WTaCuAl5 in P4/mmm, no. 123
functional: r2SCAN meta-GGA
lowest ω_opt(Γ) (< 0 if imaginary): 40.87 cm^-1

MgBe2N2 in P-3m1, no. 164, at p = 4.5 GPa
functional: PET-MAD-S 1.6 (machine-learned potential)
direction-averaged lattice contribution to the thermal conductivity at 300 K: 44.48 W/m-K
lattice contribution to the thermal conductivity normal to the c axis at 300 K: 51.30 W/m-K
lattice thermal conductivity κ_L along c at 300 K: 30.82 W/m-K
average lattice thermal conductivity of the isotopically pure crystal at 300 K: 47.00 W/m-K

ZnSe, under biaxial strain of +2.25% in the (001) plane
functional: PW91
mean atomic volume: 24.0 A^3/atom
lab value: unstrained ZnSe (F-43m): volume 22.76 Å³/atom (diffraction)

VNbC2 in P-6m2, no. 187
functional: r2SCAN meta-GGA
density of electronic states g(E) within roughly 0.2 eV on either side of the Fermi level: 0.562 states/eV per atom
Fermi velocity averaged over the Fermi surface: 4.548 10⁵ m/s
ħω_p (directional average): 5.355 eV
free-carrier plasma energy in the ab plane: 4.627 eV
c-axis Drude plasma frequency: 6.575 eV
directionally averaged resistivity–mean free path product: 8.472 10⁻¹⁶ Ω m²

GaYN2 in P-4m2, no. 115
functional: LAK
bulk elastic modulus: 134 GPa

HfPtSi in F-43m, no. 216, under biaxial strain of +0.75% in the (111) plane
functional: DFT (PBEsol)
bulk elastic modulus: 168 GPa

CaNi2Si2 in I4/mmm, no. 139
functional: DFT (PBEsol)
E_f: -0.70 eV atom⁻¹

Ti2RuMo in P4/mmm, no. 123
functional: DFT (PBEsol)
directionally averaged resistivity–mean free path product: 6.768 10⁻¹⁶ Ω m²
ρλ figure of merit for basal-plane transport: 6.221 10⁻¹⁶ Ω m²
ρλ along the c-axis: 8.213 10⁻¹⁶ Ω m²
Hill-averaged Poisson ratio: 0.326
speed of sound (longitudinal, polycrystalline): 6.204 km/s
transverse elastic wave velocity in the polycrystal: 3.153 km/s

Pb2SnSTe2 in P-3m1, no. 164
functional: PET-OMAD-S (machine-learned potential)
shear modulus (VRH average): 22.40 GPa
aggregate Young's modulus Y (VRH): 57.91 GPa
c11: 75.33 GPa
c12: 24.87 GPa
c13: 39.63 GPa
c33: 60.15 GPa

CrB-type NbB, uniaxially strained by +1% along [010]
functional: DFT (PBE)
computed band gap E_g: 0.00 eV
lab value: unstrained NbB (B_f, Cmcm): band gap 0 eV (a metal, no gap)

rutile-type RuO2
functional: MACE-MPA-0 (machine-learned potential)
mean atomic volume: 11.0 A^3/atom
lab value: volume 10.46 Å³/atom (diffraction)

cubic perovskite KTaO3, under biaxial strain of +2.4% in the (001) plane
functional: PET-OMat-S (machine-learned potential)
mean atomic volume: 13.6 A^3/atom
lab value: unstrained KTaO3 (Pm-3m): volume 12.69 Å³/atom (298 K, diffraction)

akimotoite (MgSiO3)
functional: DFT-LDA
computed band gap E_g: 6.43 eV
lab value: MgSiO3 (enstatite, Pbca): band gap 8.8 eV (300 K, normal-incidence specular reflectance)

rocksalt SrSe in Fm-3m, no. 225, +6.75% shear, axes [001] and [110]
functional: DFT (PBEsol)
bulk elastic modulus: 45 GPa
lab value: unstrained SrSe (NaCl type, Fm-3m): bulk modulus 43 GPa (mean cation polyhedral modulus, equals crystal's by symmetry)

In2AlAs3 in P-3m1, no. 164
functional: DFT (PBEsol)
computed band gap E_g: 0.00 eV

CsAu2 in P6/mmm, no. 191
functional: r2SCAN meta-GGA
density of electronic states g(E) within roughly 0.2 eV on either side of the Fermi level: 0.195 states/eV per atom